Computed values

| crystal | space group | theory | remark | result | measured |
|---|---|---|---|---|---|
| half-Heusler ZrPtPb | - | r²SCAN | - | shear modulus 59 GPa; Young's modulus 153 GPa | - |
| lanthanum titanium oxide (La2Ti2O7) | P21 | r²SCAN | - | bulk modulus 145 GPa | - |
| thallium tin bromide (TlSn2Br5) | I4/mcm | r²SCAN | - | density 5.40 g/cm³; energy above competing phases -11 meV/atom; cohesive energy 2.79 eV/atom | - |
| SrB2O4 | P21/c | r²SCAN | - | bulk modulus 117 GPa | - |
| potassium yttrium fluoride (KYF4) | P4/mmm | r²SCAN | - | volume 15.2 Å³ per atom | KYF4 (P32): volume 16.39 Å³/atom (293 K, diffraction) |
| rubidium hafnium oxide (Rb2HfO3) | Cmc21 | r²SCAN | - | shear modulus 11 GPa; Young's modulus 31 GPa | - |
| ZnSi2As2 | I41/amd | TASK | - | calculated excess of the least direct gap over the band gap in TASK 0.00 eV | - |
| Ba2Cu3O5 | Cmmm | Boltzmann equation in the hybrid HSE06 | without scattering by spins | ratio of the best direction's lattice thermal conductivity to the worst's at 300 K by the Boltzmann equation in HSE06 2.14; lattice thermal conductivity in its worst direction at 300 K by the Boltzmann equation in HSE06 3.15 W/(m K); mean lattice thermal conductivity at 300 K by the Boltzmann equation in HSE06 4.99 W/(m K) | - |